Calculated properties

BiTeBr (Pnma) by PBEsol+D3 => mh* (harmonic average over directions) 1.491 mₑ
TiS3 (P21/m), +0.75% biaxial strain in the (001) plane by GFN1-xTB (tight binding) => mh* (harmonic average over directions) 1.309 mₑ; vs lab value: unstrained TiS3 (P21/m): hole mass = 0.37 m_e (along a, nano-ARPES)
Ga2AlP3 (P3m1) by GGA-PBEsol => mh* (harmonic average over directions) 0.243 mₑ, GH 50.37 GPa, Young's modulus (Voigt–Reuss–Hill average) 126.3 GPa, C11 161.8 GPa, C12 52.09 GPa
NaLi3H8N4 (C2), at 3 GPa by GGA-PBE (remark: doubtful) => mh* (harmonic average over directions) 3.317 mₑ
ScInN2 (P4/mmm) by WC (remark: doubtful) => mh* (harmonic average over directions) 0.516 mₑ
ordered Cd0.5Zn0.5Te (P3m1, trigonal), (0001) in-plane biaxial strain of +1% by GLLB-SC => mh* (harmonic average over directions) 0.229 mₑ
La2PbHfO6 (R-3, rhombohedral), under an applied pressure of 3 GPa by GGA-PBEsol => mh* (harmonic average over directions) 0.866 mₑ
Ba2SnTiO6 (Amm2, orthorhombic), ε = +1.5% along [001], all other strain components zero by GGA-PBE (remark: doubtful) => mh* (harmonic average over directions) 1.112 mₑ
cubic KTaO3 by r²SCAN (remark: doubtful) => mh* (harmonic average over directions) 1.473 mₑ
Ba2CaWO6 (I4/m, tetragonal), (110) in-plane biaxial strain of +2.4% by GGA-PBE (remark: doubtful) => mh* (harmonic average over directions) 7.001 mₑ
ZnCr2O4 (I41/amd, tetragonal) by GGA-PBEsol => mh* (harmonic average over directions) 2.317 mₑ, maximum atom-resolved spin moment 2.698 μB
ordered Sn0.3Si0.7 (Imm2, orthorhombic) by GGA-PBEsol (remark: doubtful: the gap is so narrow that the bands may be inverted) => mh* (harmonic average over directions) 0.151 mₑ
NaInBr4 (R-3m, rhombohedral) by GGA-PBE => mh* (harmonic average over directions) 2.209 mₑ
Y3Al4N7 (C2/m, monoclinic) by GGA-PBEsol => mh* (harmonic average over directions) 0.595 mₑ
CdI2-type HfS2 by r²SCAN => mh* (harmonic average over directions) 0.777 mₑ
Pb2BiNbO6 (Amm2, orthorhombic) by GGA-PBEsol => mh* (harmonic average over directions) 0.622 mₑ
K2CuAs (Cmcm), at 3 GPa by optB88-vdW (remark: doubtful) => mh* (harmonic average over directions) 2.833 mₑ
KLiMoO4 (Cm, monoclinic) by GGA-PBEsol (remark: doubtful) => mh* (harmonic average over directions) 5.046 mₑ
γ-Si3N4 (Fd-3m, cubic) by GGA-PBE (remark: doubtful) => mh* (harmonic average over directions) 0.770 mₑ
cubic CsPbBr3 (Pm-3m) by LDA => mh* (harmonic average over directions) 0.142 mₑ; vs lab value: CsPbBr3 (Pnma): hole mass = 0.24 m_e (single crystal, angle-resolved photoelectron spectroscopy)
ScInGaN3 (Cm, monoclinic) by LAK (remark: doubtful) => mh* (harmonic average over directions) 0.611 mₑ
Sr2PbTi3O9 (P4/mmm), at 4 GPa by TPSS (remark: doubtful) => mh* (harmonic average over directions) 1.388 mₑ
ZnHfSb2 (R3m) by GGA-PBEsol (remark: doubtful: the gap is so narrow that the bands may be inverted) => mh* (harmonic average over directions) 0.435 mₑ
PbCdSe2 (Cm, monoclinic), cell parameters taken from PbZnSe2 by r²SCAN+rVV10 => mh* (harmonic average over directions) 0.257 mₑ